{"formula": "GeC (germanium carbide)", "sg": "P-6m2", "case": "-3% isotropic strain within the (0001) plane", "xc": "TM", "average volume per atom [Å³ per atom]": 11.4}
{"formula": "Cu2 Lu2 S2 Se1 Te1", "sg": "Cm", "xc": "r²SCAN", "average volume per atom [Å³ per atom]": 22.3}
{"formula": "Al1 Cu2 Ti1", "sg": "P4mm", "xc": "r²SCAN", "average volume per atom [Å³ per atom]": 13.6, "observed": "Al1 Cu2 Ti1 (Fm-3m): volume 13.66 Å³/atom (diffraction)"}
{"formula": "Cu3 Mg2 Sc1", "sg": "P4/mmm", "xc": "MACE-MPA-0 (machine-learned potential)", "average volume per atom [Å³ per atom]": 16.2}
{"formula": "F1 Hf1 N1", "sg": "R-3m", "xc": "PBEsol", "average volume per atom [Å³ per atom]": 11.4}
{"formula": "Sn6Si3Ge", "sg": "R3m", "case": "-1% uniaxial strain along [11-20]", "xc": "r²SCAN", "average volume per atom [Å³ per atom]": 28.9}
{"formula": "Cd5 Hg1 Se3 Te3", "sg": "P3m1", "xc": "LDA", "average volume per atom [Å³ per atom]": 30.0}
{"formula": "F5 Fr2 Nb1 O1", "sg": "I4mm", "case": "-3% uniaxial deformation along [100]", "xc": "PBEsol", "average volume per atom [Å³ per atom]": 22.4}
{"formula": "Cs3 Rb1 S2", "sg": "P-4m2", "case": "at p = 0.5 GPa", "xc": "PET-OMat-S (machine-learned potential)", "average volume per atom [Å³ per atom]": 43.5}
{"formula": "Al5 Ir4 Mo1", "sg": "P4/mmm", "xc": "OFR2", "average volume per atom [Å³ per atom]": 13.6}
{"formula": "montroydite (HgO)", "sg": "Pnma", "xc": "r2SCAN+D3(BJ)", "average volume per atom [Å³ per atom]": 16.3, "observed": "volume 16.07 Å³/atom (diffraction)"}
{"formula": "ScSe", "sg": "P-6m2", "xc": "rSCAN", "average volume per atom [Å³ per atom]": 20.6, "observed": "ScSe (Fm-3m): volume 20.09 Å³/atom (diffraction)"}
{"formula": "N1 S1 Y1 Zn1", "sg": "R-3m", "xc": "r2SCAN+D3(BJ)", "average volume per atom [Å³ per atom]": 17.4}
{"formula": "CrB-type calcium monosilicide", "xc": "PET-OMAD-S (machine-learned potential)", "average volume per atom [Å³ per atom]": 23.0, "observed": "volume 24.22 Å³/atom (diffraction)"}
{"formula": "SrO2", "sg": "Pna21", "xc": "r²SCAN", "average volume per atom [Å³ per atom]": 14.7, "observed": "SrO2 (I4/mmm): volume 13.76 Å³/atom (diffraction)"}
{"formula": "Bi1 In1 S3", "sg": "P2_1/m", "case": "-1.6% isotropic strain within the (010) plane", "xc": "r²SCAN", "average volume per atom [Å³ per atom]": 25.2}
{"formula": "CuSiO3 (copper metasilicate)", "sg": "Pmma", "case": "+3% uniaxial deformation along [010]", "xc": "r2SCAN+D3(BJ)", "remark": "not the ground state", "average volume per atom [Å³ per atom]": 11.4, "observed": "unstrained CuSiO3 (R-3): volume 15.50 Å³/atom (diffraction)"}
{"formula": "Cd1 S1 Se1 Zn1", "sg": "Cm", "xc": "BLYP+D3(BJ)", "average volume per atom [Å³ per atom]": 24.2}
{"formula": "CaY2InC", "sg": "P4/mmm", "xc": "OFR2", "average volume per atom [Å³ per atom]": 23.8}
{"formula": "MgCd2HgSe4", "sg": "Pmm2", "xc": "PBEsol+U", "average volume per atom [Å³ per atom]": 27.9}
{"formula": "TaSn3S5TeSe2", "sg": "Pm", "xc": "rVV10", "average volume per atom [Å³ per atom]": 25.7}
{"formula": "Co3 Ru1 Sc2", "sg": "R-3m", "xc": "HSE06", "average volume per atom [Å³ per atom]": 15.2}
{"formula": "Hf2 S1 Se5 Zr1", "sg": "Cm", "xc": "PBEsol", "average volume per atom [Å³ per atom]": 24.1}
{"formula": "Al3P2As", "sg": "C222", "case": "at 4.5 GPa", "xc": "PBEsol", "average volume per atom [Å³ per atom]": 20.2}
{"formula": "gamma-tungsten trioxide", "xc": "HISS+SOC", "average volume per atom [Å³ per atom]": 13.5, "observed": "volume 13.24 Å³/atom (diffraction)"}
{"formula": "As2 In5 P2 Sb1", "sg": "Cm", "case": "+1.6% uniaxial deformation along [100]", "xc": "PET-OMAD-S (machine-learned potential)", "average volume per atom [Å³ per atom]": 28.4}
{"formula": "Al1 In1 O6 Sc2", "sg": "P2_1/c", "xc": "MACE-MPA-0+D3(BJ) (machine-learned potential)", "average volume per atom [Å³ per atom]": 10.6}
{"formula": "F6 Fe1 V1", "sg": "R-3", "xc": "PBEsol", "average volume per atom [Å³ per atom]": 13.7}
{"formula": "C1 N2 Nb1 Ta2", "sg": "Pm", "xc": "HSE06", "average volume per atom [Å³ per atom]": 11.5}
{"formula": "S1 Se1 Tl1", "sg": "P2_1/c", "xc": "r²SCAN", "average volume per atom [Å³ per atom]": 29.7}
{"formula": "Bi4 Pd3 Pt1 Sc4", "sg": "P-43m", "xc": "PET-OMat-S (machine-learned potential)", "average volume per atom [Å³ per atom]": 23.1}
{"formula": "BaGeF6 (barium hexafluorogermanate)", "sg": "R-3", "xc": "PBEsol", "remark": "doubtful", "average volume per atom [Å³ per atom]": 16.2, "observed": "BaGeF6 (R-3m): volume 13.63 Å³/atom (diffraction)"}